tetragonal VO (space group P4/nmm, no. 129) by DFT-PBEsol -> atomic volume 8.7 Å³ per atom; vs expt.: VO (Fm-3m): volume 8.57 Å³/atom (diffraction)
V2IrC, thin film exposing the (11-20) face, film thickness ~7 Å, plane indexed on the ordered lattice by hybrid DFT (HSE06) -> E_vac − E_F 4.09 eV
Sc4TeSe5 (space group C2) by AM05 (remark: doubtful: it includes the strain energy of another functional's geometry) -> mixing enthalpy with respect to R-3c Sc2Te3 and R-3c Sc2Se3 13.69 meV atom⁻¹
trigonal Ba3CaFe2O9 (space group P-3m1, no. 164) by r²SCAN+rVV10 -> maximum local spin moment 2.380 μB
cubic TiAl12 (001) surface (space group Im-3, no. 204), 3.8 Å thick by PET-OMat-S (machine-learned potential) -> surface energy per unit area 1.09 J/m^2
orthorhombic Ba2Ti2Fe2As4O (space group Fmmm, no. 69), S replacing As (next to 4 Ti), 1 out of 12 by DFT (r2SCAN) -> substitution energy E_sub -1.11 eV
monoclinic Tl2ReCl2Br4 (space group C2/m, no. 12) by SevenNet-0 (machine-learned potential) (remark: not the ground state; doubtful: it relaxed to a cell whose proportions differ from the given one's by over 8%) -> atomic volume 34.0 Å³ per atom
TaSi2 (space group P3112), Ca substituting for Ta, 1 in 9 by DFT (r2SCAN) -> D(E) averaged from about 0.4 eV below to about 0.4 eV above E_F 0.255 states/eV per atom
orthorhombic Zn3NiO4 (space group Cmmm, no. 65) by DFT (r2SCAN) (remark: not the ground state) -> atomic volume 9.6 Å³ per atom
cubic CaLaAuGe (space group F-43m, no. 216), neutral B in an interstitial position, 32-atom supercell by r²SCAN+SOC -> D(E) averaged from about 0.4 eV below to about 0.4 eV above E_F 0.363 states/eV per atom
trigonal LaAlWO6 (11-20) surface (space group P312, no. 149), 10.1 Å thick by DFT-PBEsol -> calculated min. direct gap 2.723 eV
monoclinic Hf5S5Se3Te2 (space group Cm, no. 8) by rVV10 -> D(E) averaged from about 0.4 eV below to about 0.4 eV above E_F 0.163 states/eV per atom
tetragonal Au2Cu2SnBi (space group I4mm, no. 107), Ni replacing Au (next to 1 Au, 4 Bi, 4 Cu and 1 Sn), 1 out of 10 by DFT (LDA) -> D(E) averaged from about 0.4 eV below to about 0.4 eV above E_F 0.352 states/eV per atom
BaCa2Au2 (space group I4/mmm), Cu substituting for Au, 1 in 10 by hybrid DFT (HSE06) -> D(E) averaged from about 0.4 eV below to about 0.4 eV above E_F 0.575 states/eV per atom
rhombohedral Sr3CaPt2Pd (space group R3m, no. 160) by r²SCAN+SOC -> formation enthalpy -0.69 eV/atom
monoclinic BiGaO3 (space group P2_1/c, no. 14) by DFT (r2SCAN) -> calculated min. direct gap 3.707 eV
cubic Fe3Ir (space group Fm-3m, no. 225), neutral antisite Fe on the Ir sublattice, 32-atom supercell by DFT (r2SCAN) -> D(E) averaged from about 0.4 eV below to about 0.4 eV above E_F 0.499 states/eV per atom, spin polarization near E_F -33.31 %, net spin magnetization integrated over the cell 77.38 μB, maximum local spin moment 3.064 μB
V3Ni (space group Pm-3n), Ti substituting for V, 1 in 24 by PET-MAD-S 1.6 (machine-learned potential) -> substitution energy E_sub 0.05 eV
Ca3Mg2Al, thin film exposing the (110) face, slab thickness of about 11 Å by TM -> E_vac − E_F 3.13 eV
tetragonal La2InGe2 (space group P4/mbm, no. 127) by r²SCAN+SOC -> D(E) averaged from about 0.4 eV below to about 0.4 eV above E_F 0.434 states/eV per atom
6R-TaS2, In replacing Ta (site 1 of 2), 1 out of 8 by r²SCAN+rVV10 -> cell length a 3.398 Å, lattice constant c 35.86 Å, average of the 6 shortest interatomic distances from the doping site 2.552 Å, relative change in mean atomic volume 2.973 %
monoclinic Ba5Bi2O2 (110) surface (space group C2/m, no. 12), 10.3 Å thick by MS0 -> calculated band gap E_g 0.69 eV
cubic AlB3N4 (space group P-43m, no. 215), neutral B vacancy, 32-atom cell, chemical potentials of the pure elements by DFT (r2SCAN) -> formation enthalpy 6.78 eV
trigonal Sn2NiF6 (space group P-3, no. 147) by DFT (r2SCAN) -> formation enthalpy -2.26 eV/atom